Calculated properties

With DFT (PBE), we obtain for CCo3V3 (space group Fd-3m) a max. atomic spin moment ms of 0.000 μB.
With DFT (r2SCAN), we obtain for CrVO4-type O4PV (space group Cmcm) (ε_[100] = -1.2%, uniaxial) (remark: not the ground state) a max. atomic spin moment ms of 1.891 μB. In the lab, unstrained O4PV (Cmcm) shows an ordered moment of 0.8 μB (for V, 2 K, neutron powder diffraction).
Calculations on Mn2SeTe (space group P-4m2) with LAK (remark: not the ground state) yield a max. atomic spin moment ms of 4.483 μB.
Calculations on Cr2O8Si2Sr (space group P-3c1) with PBE+U yield a max. atomic spin moment ms of 2.880 μB.
Calculations on BiCr2O10Sr5 (space group I4/mmm) with PBE+U yield a max. atomic spin moment ms of 2.520 μB.
With DFT (r2SCAN), we obtain for Ba3Ir2O9V (space group P6_3/mmc) a max. atomic spin moment ms of 0.390 μB.
With DFT (r2SCAN), we obtain for Li3TlV2O6 (space group Pc) a max. atomic spin moment ms of 1.030 μB.
With rev-vdW-DF2, we obtain for NiPSe3 (space group R3) (under biaxial strain of +1.5% in the (0001) plane) a max. atomic spin moment ms of 0.890 μB, a strain energy of 4.027 meV/atom and an average in-plane normal stress (+ tensile, − compressive) of 2.060 GPa.
Calculations on EuSrVO4 (space group I4mm) (-2% uniaxial strain along [100]) with DFT (PBEsol) yield a max. atomic spin moment ms of 6.417 μB, a strain energy of 4.309 meV/atom and a uniaxial stress (tension positive) of -5.367 GPa.
With PBE+rVV10L, we obtain for double perovskite La2LiO6Ru (under biaxial strain of -1.5% in the (010) plane) a max. atomic spin moment ms of 1.901 μB. As measured, unstrained La2LiO6Ru (P21/c) has an ordered moment of 2.2 μB (powder, for Ru, neutron diffraction).
Calculations on a freestanding sheet of BiCoSbTe4 with HSEsol yield a max. atomic spin moment ms of 1.477 μB.
Calculations on a freestanding sheet of Br3Ti (+0.75% in-plane biaxial strain) with MS2 yield a max. atomic spin moment ms of 0.899 μB.